First-principles data

r²SCAN run on IrCoAl2 (P4/mmm) finished: lattice constant a = 2.934 Å, cell parameter along the c axis = 11.56 Å, ρ_calc = 10.19 g/cc, mean NN distance = 2.511 Å, minimum nearest-neighbour distance = 2.470 Å
LDA run on RhCu (I41/amd), (100) surface, 11.1 Å film finished: electronic DOS in a window of about ±0.2 eV centered on the Fermi energy = 1.326 states/eV per atom
SCAN run on Pb5SSe3Te (Cm), neutral Pb-on-Se antisite (site 3 of 3), 30-atom cell finished: net spin magnetic moment per cell = 2 μ_B, highest spin magnetic moment among all atomic sites = 0.322 μ_B
GGA-PBEsol run on TaRu3Si2(101) surface (P4/mmm), 11.1 Å thick finished: electron work function = 4.36 eV
rev-vdW-DF2 run on TaNbW2Co8 (P3m1), nickel dopant on a cobalt site (site 2 of 4), 1 out of 24 (remark: doubtful: it includes the strain energy of another functional's geometry) finished: substitution energy E_sub = 0.09 eV
LDA run on beta′-AgCd finished: cell volume per atom = 17.8 A^3/atom [experimental value: volume 18.46 Å³/atom (diffraction)]
LDA run on Sc2ZrNi4Si4 (Immm), gallium dopant on a silicon site (6-fold site), 1 out of 16 (remark: doubtful: it includes the strain energy of another functional's geometry) finished: substitution energy E_sub = 0.92 eV
GGA-PBEsol run on CaAl2Te4 (P4/nbm) finished: orientationally averaged effective hole mass (harmonic average) = 0.449 m₀, Voigt–Reuss–Hill shear modulus = 17.22 GPa, E_Hill = 43.54 GPa, C11 = 42.05 GPa, C12 = 24.91 GPa
rVV10 run on MnVSe3 (Pm), neutral vacant manganese site, supercell of 30 atoms (remark: doubtful: the cells may be in different spin or electronic states, so their differences needn't come from the stated change) finished: electronic DOS in a window of about ±0.4 eV centered on the Fermi energy = 0.606 states/eV per atom, spin polarization P close to the Fermi level = 10.89 %, net spin magnetic moment per cell = 4.621 μ_B
LAK run on RhSn2 (I4/mcm) finished: electronic DOS in a window of about ±0.4 eV centered on the Fermi energy = 0.377 states/eV per atom
rVV10 run on PbCdSeTe (P1), tin dopant on a lead site (next to 3 Se), 1 out of 9 finished: lattice constant a = 4.476 Å, b lattice parameter = 9.915 Å, cell parameter along the c axis = 10.16 Å, doped-site bond distance d_avg, averaged over the 3 nearest neighbours = 2.806 Å, ΔV_atom/V_atom = -0.379 %
AM05 run on calcium monoaluminate (P21/m) finished: calculated largest gap near E_F = 5.151 eV, calculated HOMO-LUMO energy gap ΔE_HL = 5.151 eV
LDA run on TaCo4Al5 (P4/mmm) (remark: doubtful: it includes the strain energy of another functional's geometry) finished: ΔH_f = -0.59 eV/atom
HSE06@PBE run on matlockite-type BaFI, neutral vacant iodine site, supercell of 24 atoms finished: calculated largest gap near E_F = 3.610 eV, calculated HOMO-LUMO energy gap ΔE_HL = 0.748 eV, highest spin magnetic moment among all atomic sites = 0.014 μ_B
HSE06+D3(BJ) run on AlPSe3 (R3), two-dimensional crystal, number of layers: 2 finished: calculated minimum direct energy gap = 1.343 eV, orientationally averaged effective hole mass (harmonic average) = 0.353 m₀
HSE run on CaPdGa2Ge (I4mm) finished: electronic DOS in a window of about ±0.2 eV centered on the Fermi energy = 0.251 states/eV per atom